DFT results

crystal  space group  system  measured  functional  remark  result
ordered CuCrP0.5As0.5  P4mm, #99  -  -  PET-OMat-S (machine-learned potential)  -  Hill-averaged shear modulus G_H 56.03 GPa; polycrystalline Young's modulus (Hill) 143.9 GPa; C11 189.6 GPa; C12 79.30 GPa; C13 65.82 GPa; C33 197.5 GPa
zinc-blende BP  F-43m  -  bulk modulus = 165 GPa (cubic)  AM05  -  bulk modulus B 165 GPa
Mg3CdZn2O6  Cm, #8  +1.2% biaxial strain parallel to (001)  -  HSE06@PBE  -  calculated minimum direct energy gap 3.151 eV
Zn2CdS3  Cmc21  -  -  LDA  -  calculated minimum direct energy gap 1.518 eV
rutile MnF2  P4_2/mnm, #136  -  volume = 13.10 Å³/atom (diffraction)  GGA-PBEsol  not the ground state  average volume per atom 13.2 A^3/atom
Ti2V3MoN6  P3m1  -  -  r²SCAN  -  N(E) within ~0.4 eV of E_F 0.677 states/eV per atom
NbCrB7C  Pm, #6  -  -  GGA-PBEsol  -  N(E) within ~0.2 eV of E_F 0.137 states/eV per atom
ordered Ba0.5Sr0.5TiO3  Amm2, #38  -  -  GGA-PBEsol  -  average volume per atom 12.3 A^3/atom